Computed values

According to r2SCAN+D3(BJ), the Fe_Mo defect (site 4 of 4) in Mo4S7Te (P3m1) (1 of 12 replaced) has a substitution energy of 2.28 eV.
At the r2SCAN+rVV10 level, the (110) surface of MgTiCuIn (P4mm) (6.4 Å film) shows an E_vac − EF of 4.03 eV.
According to PBEsol, the neutral Ni_i defect in Y2Ir3NiAl4 intermetallic (P-4m2) (30-atom supercell, referenced to the pure elements) (remark: doubtful: it relaxed to a cell whose proportions differ from the given one's by over 8%) has a formation enthalpy of 0.95 eV.
According to r2SCAN, the (100) surface plane of silver cadmium gallium selenide AgCd2GaSe4 (I-42m) (film 12.0 angstroms in thickness) has a calculated E_gap of 1.24 eV. Experiment gives bulk AgCd2GaSe4 (Pmn21) a band gap of 1.7 eV (293 K, optical absorption edge).
At the r2SCAN level, the neutral Al_B defect (3-fold site) in manganese aluminum boride Mn3AlB4 (Pmmm) (supercell of 32 atoms) (remark: doubtful: the cells may be in different spin or electronic states, so their differences needn't come from the stated change) shows an electronic density of states near the Fermi level (within about 0.4 eV) of 0.402 states/eV per atom and an electron spin polarization in an energy window around EF of 9.90 %.
At the WC level, the (101) surface plane of Y4Ag intermetallic (I4/mmm) (film 3.5 angstroms in thickness) (remark: doubtful: it includes the strain energy of another functional's geometry) shows a surface energy σ of 1.15 J m-2.
At the WC level, MgCu5 (C2/m) shows an electronic density of states near the Fermi level (within about 0.2 eV) of 0.308 states/eV per atom.
At the PBEsol level, the (110) surface of MgCd4O5 (I4/mmm) (9.3 Å film) shows a valence band maximum below the vacuum level of 4.76 eV.
According to HSE06, the (110) surface plane of Hf2CrIn intermetallic (P4/mmm) (film 4.6 angstroms in thickness) (remark: doubtful: it includes the strain energy of another functional's geometry) has a surface energy σ of 1.98 J m-2.
At the r2SCAN level, the zinc mercury bismuth iodide Zn2HgBiI3 (Pm) shows a hole conductivity effective mass (directional harmonic mean) of 0.165 mₑ.
According to HSE06, the Nb_Zr defect in ZrIrPtZn intermetallic (I-4m2) (1 of 8 replaced) (remark: doubtful: it includes the strain energy of another functional's geometry) has a substitution energy of 1.01 eV.
At the PBEsol+D3(BJ) level, the neutral V_P defect (next to 4 In) in In2AlPSb2 (P3m1) (48-atom supercell, referenced to the pure elements) (remark: doubtful: it includes the strain energy of another functional's geometry) shows a formation enthalpy of 1.77 eV.
According to PBEsol, Te substituting for Ge in antifluorite Mg2Ge (Fm-3m) (1 in 16) has a calculated occupied-unoccupied gap of 0.000 eV.
At the PBEsol level, a thin (101)-oriented layer of VPd3Cu2 intermetallic (~13 Å thick ({301} of the parent tetragonal lattice), outermost Cu replaced by Au) shows a calculated E_gap of 0.00 eV.
According to HSEsol, the F_O defect (site 2 of 2) in a sheet of molybdenum(VI) dichloride dioxide (1 of 8 replaced) has a valence band maximum below the vacuum level of 7.15 eV.
According to r2SCAN+SOC, Sc3AsS2 (P-3m1) has an electronic density of states near the Fermi level (within about 0.2 eV) of 0.447 states/eV per atom.
At the HSE06 level, Zr6IrBiSb (P-6) (remark: doubtful: it includes the strain energy of another functional's geometry) shows an E_f of -0.73 eV atom⁻¹.
At the PBEsol level, a thin (10-10)-oriented layer of AlSiO3 (about 8 Å thick, orientation given in the ordered crystal's axes, with sulfur in place of the outermost oxygen) shows a valence band maximum below the vacuum level of 5.69 eV.
According to r2SCAN, the (100) surface plane of copper indium iron selenide Cu2InFeSe4 (I-42m) (film 8.5 angstroms in thickness) has an electronic density of states near the Fermi level (within about 0.2 eV) of 0.280 states/eV per atom, an electron spin polarization in an energy window around EF of 77.50 % and a highest spin moment of any atom of 3.534 μB.
According to HISS+SOC, TiFe2Si (Fm-3m) has a V/N of 11.0 A^3/atom.
According to r2SCAN, Ta2NbAl2 intermetallic (P4/mbm) has an electronic density of states near the Fermi level (within about 0.2 eV) of 0.317 states/eV per atom.
According to HSE06, the (001) surface of LaCuO3 (P21/c) (12.5 Å film) has a calculated E_gap of 2.66 eV.
At the HSEsol level, Y3Sc5N8 (P2/m) shows a calculated maximum gap around the Fermi energy of 0.846 eV and a calculated occupied-unoccupied gap of 0.846 eV.
At the LDA level, the (110) surface plane of RbPS3 (Immm) (film 16.1 angstroms in thickness) shows a valence band maximum below the vacuum level of 5.15 eV.